DFT results

* GaAl2N3 (P3m1), (11-20) surface, 7.8 Å film: HSE06@PBE CBM depth below vacuum 3.2 eV
* sodium cuprate(III) (C2/m, #12): GLLB-SC computed band gap 1.6 eV
* indium gallium aluminum nitride In2Ga3AlN6 (P3m1, #156), neutral nitrogen vacancy (site 1 of 6), 36-atom supercell: GGA-PBE mean radial displacement of the defect's first coordination shell (positive outward) -0.067 Å, maximum displacement of a host atom from its unrelaxed position 0.192 Å
* InGa5P3Sb3 (Pm, #6): HSE06@PBE computed band gap 0.8 eV
* In3P2As (Imm2), (100) surface, 4.2 Å film: HSE06@PBE CBM depth below vacuum 3.4 eV
* CoNiAl2 intermetallic (P4/mmm, #123), (1 1 0) surface plane, 5.9 Å thick film: MEAM (force field) E_surf 1.5 J/m²
* iron(0 0 1) surface (Fm-3m, #225), 18.7 Å thick film: GGA-PBE (remark: doubtful) average DOS within approximately ±0.2 eV of the Fermi level 1.840 states/eV per atom
* Cs2Zn2B2As3PO16 (P1, #1): GGA-PBE electron band mass 0.59 m_e
* MoSeTe (P-6m2, #187), antimony replacing molybdenum (next to 6 Se), on 1 of 8 sublattice sites: rev-vdW-DF2 substitutional energy 3.4 eV
* Bi4InGaSb2Te12 (Pm, #6): PBE+D3(BJ) average distance from In to its 6 nearest neighbors 3.012 Å, average distance from Ga to its 6 nearest neighbors 2.939 Å
* CoAgCu intermetallic (P3m1, #156), (11-20) surface plane, 5.3 Å thick film: EAM (force field) (remark: not the ground state) E_surf 1.4 J/m²
* Sc3In intermetallic, (111) surface slab, thickness ≈ 8 Å, Cd substituted for the outermost In: LDA workfunction 4.0 eV
* InGa3As3Sb(0 1 0) surface (Cm, #8), 8.3 Å thick film: GGA-PBEsol ionization energy 4.9 eV
* MgZn4O5 (C2/m), (100) surface, 13.0 Å film: r²SCAN CBM depth below vacuum 4.7 eV; vs lab value: Zn0.8Mg0.2O (P63mc): electron affinity = 3.7 eV (film, UPS and UV-vis Tauc gap)
* ordered K0.5Na0.5H (P4/mmm, #123): GGA-PBEsol θD^el 384.2 K
* WMoSe3Te (P2/m, #10), isolated sheet, 1 ML: GGA-PBE (remark: doubtful) ionization energy 4.8 eV
* titania(B) (C2/m, #12), (0 0 1) surface plane, 12.5 Å thick film: PW91 ionization energy 6.8 eV; vs lab value: TiO2 (P42/mnm): ionisation energy = 7.36 eV (single crystal, (001) face, photoelectron spectroscopy)
* HfZrSi2 (Pmn21), (100) surface, 7.5 Å film: GGA-PBE workfunction 3.6 eV
* ordered InAs0.25P0.75 (P-43m, #215), germanium replacing phosphorus, on 1 of 12 sublattice sites: GGA-PBE computed occupied-unoccupied gap 0.000 eV
* WReO6 (P4/mmm), N substituting for O (next to 2 Re), 1 in 24: GGA-PBE length of lattice vector a 5.398 Å, lattice constant c 3.825 Å, ⟨dNN⟩ (dopant site, 2-fold coordination) 1.831 Å, per-atom volume change ΔV/V0 0.446 %
* ordered In0.5Al0.5Sb (Pmn21, #31), neutral indium vacancy, 32-atom supercell: HSE total spin moment per cell 1 μB, largest atomic spin magnetic moment 0.145 μB
* WC-type niobium mononitride(11-20) surface, 7.3 Å thick film: GGA-PBE average DOS within approximately ±0.2 eV of the Fermi level 0.559 states/eV per atom
* Mg3SbAs (C2/m): PET-MAD-S 1.6 (machine-learned potential) (remark: doubtful: the cell and its end members may not have kept one structure) enthalpy of mixing ΔH_mix from the P-3m1 end members Mg3Sb2 and Mg3As2 21.80 meV atom⁻¹
* ordered InSe0.75S0.25 (P3m1, #156), iodine replacing sulfur, on 1 of 4 sublattice sites: PBE+D3(BJ) (remark: doubtful) total spin moment per cell 0.112 μB, largest atomic spin magnetic moment 0.006 μB
* zirconium platinum germanide ZrPtGe2 (Pmn21, #31), (1 0 0) surface plane, 4.1 Å thick film: GGA-PBE average DOS within approximately ±0.2 eV of the Fermi level 0.590 states/eV per atom
* hafnium niobium carbide HfNb2C3 (Immm, #71): PET-OMat-S (machine-learned potential) transverse sound velocity vt of the polycrystalline aggregate 4.230 km s⁻¹, θD^el 614.2 K
* lithium nitride hydride(0 0 1) surface (I41/a, #88), 7.4 Å thick film: LAK ionization energy 2.5 eV
* SnBiSbTe4 (R-3m, #166), isolated sheet, 1 ML: optB86b-vdW CBM depth below vacuum 4.4 eV
* barium zirconium tin oxide Ba3ZrSn2O9 (P-3m1, #164): HSE computed band gap 4.6 eV
* wurtzite indium(III) antimonide(11-20) surface (P63mc, #186), 4.6 Å thick film: GGA-PBEsol CBM depth below vacuum 3.7 eV; vs lab value: InSb (F-43m): electron affinity = 4.59 eV
* In5AlP2As4 (Pm, #6), silicon replacing arsenic (site 2 of 4), on 1 of 8 sublattice sites: LAK (remark: doubtful: it includes the strain energy of another functional's geometry) substitutional energy 1.9 eV
* GeBiSbSe4, tin replacing antimony in a sheet, on 1 of 4 sublattice sites: GGA-PBE (remark: doubtful: the moment doesn't fit the electron count, so bands are partly filled on this k-mesh) total spin moment per cell 0.778 μB, largest atomic spin magnetic moment 0.071 μB